{"formula": "Bi1 In1 O1 Te1", "sg": "P4/nmm, No. 129", "xc": "DFT (PBEsol)", "calculated E_g [eV]": 0.0}
{"formula": "Br6 Sn1 Zn1", "sg": "R3̄, No. 148", "xc": "HSE06 hybrid DFT", "calculated E_g [eV]": 1.8}
{"formula": "F6 Li1 Nb1", "sg": "R3̄, No. 148", "xc": "DFT (PBEsol)", "calculated lowest direct bandgap [eV]": 5.489}
{"formula": "AuCu3-type ScIn3", "sg": "Pm-3m", "xc": "SevenNet-0 (machine-learned potential)", "atomic volume [Å3/atom]": 23, "measured": "volume = 22.18 Å³/atom (diffraction)"}
{"formula": "C1 Fe6 Sn2 Ti3", "sg": "P3̄m1, No. 164", "xc": "DFT-LDA", "remark": "doubtful: it includes the strain energy of another functional's geometry", "E_form [eV/atom]": -0.1}
{"formula": "Ni6GeSi", "sg": "P4/mmm", "case": "+2% biaxial strain in the (001) plane", "xc": "DFT (PBEsol)", "out-of-plane strain ε_⊥ for the (001) orientation [%]": -2.148}
{"formula": "SnPb3SSe2Te", "sg": "Fmm2", "xc": "HSE06 hybrid DFT", "remark": "doubtful: the step to a band edge, which was taken from another method's bands, may not hold here", "calculated E_g [eV]": 0.0}
{"formula": "ordered AlSb₀.₆As₀.₄", "sg": "I4̄m2, No. 119", "xc": "optB88-vdW", "remark": "doubtful: it includes the strain energy of another functional's geometry", "E_form [eV/atom]": -0.4}
{"formula": "LaNiSi", "sg": "I41md", "case": "-1.5% biaxial strain in the (001) plane", "xc": "WC", "atomic volume [Å3/atom]": 19}
{"formula": "Au", "sg": "Fm3̄m, No. 225", "xc": "DFT (PBEsol)", "DOS within ~0.2 eV of E_F [states/eV per atom]": 0.283, "mean Fermi velocity ⟨v_F⟩ [10⁵ m/s]": 13.39, "arithmetic mean of the Voigt and Reuss shear moduli [GPa]": 24.68, "Young's modulus E in the Hill approximation [GPa]": 70.73, "c11 [GPa]": 194.9, "c12 [GPa]": 167.5, "measured": "shear modulus = 28.5 GPa (fcc), Young's modulus = 80 GPa (fcc, 298 K), C11 = 186 GPa (single crystal, 298 K, adiabatic), C12 = 158 GPa (fcc, single crystal)"}
{"formula": "Mg4As2S", "sg": "P4/mmm", "xc": "DFT (PBEsol)", "mass per unit volume [g/cm^3]": 3.064, "mean nearest-neighbour (NN) spacing [Å]": 2.634, "a [Å]": 5.367, "unit-cell edge length c [Å]": 5.251, "average of the 6 shortest interatomic distances from the S site [Å]": 2.664}
{"formula": "ordered In₀.₂₅Al₀.₇₅P₀.₅As₀.₅", "sg": "Pmm2, No. 25", "case": "+1.6% uniaxial strain along [100]", "xc": "GLLB-SC", "hole conductivity effective mass (directional harmonic mean) [m_0]": 0.309}
{"formula": "Al1 B1 C1", "sg": "P6̄m2, No. 187", "xc": "r2SCAN meta-GGA", "calculated E_g [eV]": 0.0}
{"formula": "B4 Ca1 Fe4", "sg": "P4₂/n, No. 86", "xc": "DFT (PBE)", "atomic volume [Å3/atom]": 10}
{"formula": "Al2 Rh1 Ru1", "sg": "P4/mmm, No. 123", "xc": "PET-OMat-S (machine-learned potential)", "remark": "without LO-TO splitting", "ω_max(Γ) [cm-1]": 338}
{"formula": "Pt1 S4 Zr1", "sg": "P2/m, No. 10", "case": "+3% uniaxial strain along [001]", "xc": "PBE+D3(BJ)", "frequency of the lowest Γ-point optical mode (negative values denote imaginary frequencies) [cm-1]": -121.5}
{"formula": "Ge1 N4 Si2", "sg": "P1, No. 1", "case": "+1% uniaxial strain along [010]", "xc": "DFT (PBEsol)", "ε_s": 9}
{"formula": "Ge3 S1 Se2", "sg": "P3̄m1, No. 164", "xc": "PET-MAD-S 1.6 (machine-learned potential)", "E_form [eV/atom]": -0.1}
{"formula": "Nb1 O8 Ti2 V1", "sg": "Immm, No. 71", "case": "-0.8% biaxial strain in the (010) plane", "xc": "PET-OMat-S (machine-learned potential)", "strain-induced change in total energy [meV per atom]": 2.331, "mean in-plane stress σ_∥ (positive = tensile) [GPa]": -4.307}
{"formula": "KNa2AuO2", "sg": "I4mm", "xc": "PBE+D3(BJ)", "atomic volume [Å3/atom]": 18, "measured": "KNa2AuO2 (Pnnm): volume = 18.71 Å³/atom (diffraction)"}
{"formula": "F11 I2 Ta2", "sg": "C2, No. 5", "xc": "r²SCAN+D3(BJ)", "remark": "doubtful", "atomic volume [Å3/atom]": 18}
{"formula": "Zn3CdS2SeTe", "sg": "Cm", "case": "+1% biaxial strain in the (001) plane", "xc": "PET-OMAD-S (machine-learned potential)", "strain-induced change in total energy [meV per atom]": 1.382, "mean in-plane stress σ_∥ (positive = tensile) [GPa]": 0.962}
{"formula": "Pb2HfTiO6", "sg": "I4/m", "case": "-1.5% biaxial strain in the (001) plane", "xc": "PW91", "calculated E_g [eV]": 2.2}
{"formula": "ordered In₀.₅Ga₀.₅Se", "sg": "R3m, No. 160", "case": "on the lattice of InGaS2", "xc": "PBE+D3(BJ)", "remark": "without LO-TO splitting", "ω_max(Γ) [cm-1]": 287}
{"formula": "Ge1 In2 S2 Te2", "sg": "I4̄m2, No. 119", "case": "on the lattice of GeSc2S2Te2", "xc": "DFT (PBE)", "DOS within ~0.2 eV of E_F [states/eV per atom]": 0.269}
{"formula": "Si2 Ta1 Zr1", "sg": "Pmmn, No. 59", "xc": "DFT (PBE)", "mass per unit volume [g/cm^3]": 7.936, "mean nearest-neighbour (NN) spacing [Å]": 2.638, "a [Å]": 3.713, "b [Å]": 7.495, "unit-cell edge length c [Å]": 4.937, "average of the 6 shortest interatomic distances from the Ta site [Å]": 2.640}
{"formula": "ordered Cd₀.₅Hg₀.₅S", "sg": "Pmm2, No. 25", "case": "-3% biaxial strain in the (100) plane, other dimensions held", "xc": "DFT (PBE)", "calculated E_g [eV]": 0.3}
{"formula": "ordered ReS₀.₅Se₀.₅Te", "sg": "P3m1, No. 156", "case": "on the lattice of W2SSeTe2", "xc": "DFT (PBEsol)", "magnetization M [Bohr magnetons per atom]": 0.0}
{"formula": "Hf1 O6 Pb1 Ti2", "sg": "P4/mmm, No. 123", "xc": "DFT (PBEsol)", "mass per unit volume [g/cm^3]": 8.441, "mean nearest-neighbour (NN) spacing [Å]": 2.073, "a [Å]": 3.735, "unit-cell edge length c [Å]": 8.144, "average of the 12 shortest interatomic distances from the Hf site [Å]": 2.466}
{"formula": "Co4 Mn5 V1", "sg": "P4/mmm, No. 123", "xc": "revPBE", "remark": "doubtful: it includes the strain energy of another functional's geometry", "E_form [eV/atom]": 0.0}
{"formula": "PtIn4", "sg": "Im-3m", "xc": "RPBE", "calculated E_g [eV]": 0.0}
{"formula": "ordered Al₀.₇₅In₀.₂₅N", "sg": "P4̄3m, No. 215", "xc": "DFT (PBE)", "frequency of the lowest Γ-point optical mode (negative values denote imaginary frequencies) [cm-1]": 192.5, "average electronic part of the relative permittivity": 5.354, "long-wavelength index of refraction (isotropic average)": 2.314, "optical birefringence (extraordinary minus ordinary)": 0.000}